Calculated properties

C₂₂H₁₂S₄ [P1̄, triclinic], at 3 GPa by HSE06+D3 -> cell volume per atom 9.6 Å³/atom [lab value: C22H12S4 (P-1) at ambient pressure: volume 10.92 Å³/atom (93 K, diffraction)]
MgCdHg₂Te₄ [R3m, rhombohedral] by HSE -> calculated Eg^dir 0.709 eV
Ni₃Co [P6₃/mmc, hexagonal], -1.2% biaxial strain in the (0001) plane by PET-OMat-S (machine-learned potential) -> cell volume per atom 10.6 Å³/atom
SnZrTiSe₆ [Cm, monoclinic] by r2SCAN+rVV10 (remark: doubtful: the gap is so narrow that the bands may be inverted) -> hole effective mass (harmonic mean over directions) 0.552 m_e